Compound	Symmetry	Case	Theory	Result	experiment
W2MoSiGe5	C2	-	GGA-PBEsol	lattice parameter a 4.744 Å; unit-cell parameter b 8.249 Å; c-axis lattice parameter 6.728 Å; crystal density 10.79 g/cm^3; average nearest-neighbor distance 2.607 Å; β (conventional cell) 90.22 deg	-
ZrSSe	C2/m	Br substituting for S, 1 in 12	PBE+D3(BJ)	lattice parameter a 13.46 Å; unit-cell parameter b 3.682 Å; c-axis lattice parameter 6.376 Å; avg. dopant–NN distance (3 neighbors) 2.815 Å; volume change per atom 0.720 %	-
BaFeF4	Cmc2_1	copper substituting for iron, substitution level 1/4	GGA-PBE	lattice parameter a 4.269 Å; c-axis lattice parameter 6.038 Å; avg. dopant–NN distance (6 neighbors) 2.263 Å; volume change per atom 1.252 %	-
zinc germanium nitride	R3m	bismuth substituting for germanium, substitution level 1/7	GGA-PBEsol	lattice parameter a 3.244 Å; c-axis lattice parameter 15.74 Å; avg. dopant–NN distance (4 neighbors) 2.305 Å; volume change per atom 3.740 %	-
NdNi2Si2	I4/mmm	-	GGA-PBEsol	lattice parameter a 3.965 Å; c-axis lattice parameter 9.606 Å; crystal density 6.990 g/cm^3; average nearest-neighbor distance 2.452 Å; shortest interatomic distance 2.299 Å	a = 4.028, c = 9.603 Å (diffraction)
wittichenite (Cu3BiS3)	-	-	GGA-PBE	lattice parameter a 6.899 Å; unit-cell parameter b 7.747 Å; c-axis lattice parameter 10.43 Å	a = 6.706 Å (300 K, powder XRD, on the paper's own axes)
Zr3GeO8	I-42m	Y substituting for Zr (8-fold site), 1 in 6	GGA-PBEsol	lattice parameter a 5.032 Å; c-axis lattice parameter 10.53 Å; avg. dopant–NN distance (8 neighbors) 2.303 Å; volume change per atom 2.666 %	-
ZrSn3S8	R-3m	chlorine substituting for sulfur (next to 3 Sn), substitution level 1/32	GGA-PBE	lattice parameter a 7.503 Å; c-axis lattice parameter 18.23 Å; avg. dopant–NN distance (3 neighbors) 2.800 Å; volume change per atom 0.760 %	-
PdAuSn8	C2	-	GGA-PBEsol	lattice parameter a 6.520 Å; unit-cell parameter b 11.49 Å; c-axis lattice parameter 6.463 Å	-
In4GaAlP6	Pm	carbon substituting for phosphorus (next to 2 Ga and 2 In), substitution level 1/12	GGA-PBE	lattice parameter a 7.014 Å; unit-cell parameter b 4.025 Å; c-axis lattice parameter 9.984 Å; avg. dopant–NN distance (4 neighbors) 2.169 Å; volume change per atom -3.889 %	-
InAl5N6	P3m1	germanium substituting for aluminum (site 1 of 5), dopant: Ge, 20%	GGA-PBEsol	lattice parameter a 3.192 Å; c-axis lattice parameter 15.90 Å; avg. dopant–NN distance (4 neighbors) 1.936 Å; volume change per atom 3.977 %	-
ReRu	P3m1	platinum substituting for ruthenium (site 3 of 5), dopant: Pt, 6.67%	GGA-PBEsol	lattice parameter a 2.727 Å; c-axis lattice parameter 21.71 Å; avg. dopant–NN distance (12 neighbors) 2.709 Å; volume change per atom 0.300 %	-
disilicon dinitride oxide	Cmc2_1	phosphorus substituting for oxygen, dopant: P, 25%	GGA-PBEsol	lattice parameter a 9.277 Å; unit-cell parameter b 5.499 Å; c-axis lattice parameter 4.848 Å; avg. dopant–NN distance (2 neighbors) 2.202 Å; volume change per atom 3.061 %	-
WMo2	C2/m	-	GGA-PBEsol	lattice parameter a 9.413 Å; unit-cell parameter b 4.430 Å; c-axis lattice parameter 5.433 Å	-
defect chalcopyrite CdGa2Se4	I-4	-	GGA-PBEsol	lattice parameter a 5.724 Å; c-axis lattice parameter 10.83 Å	a = 5.743, c = 10.73 Å (defect chalcopyrite, 298 K)
ordered W0.25Mo0.75Si2	C2/m	-	r²SCAN	lattice parameter a 8.448 Å; unit-cell parameter b 3.206 Å; c-axis lattice parameter 12.40 Å	-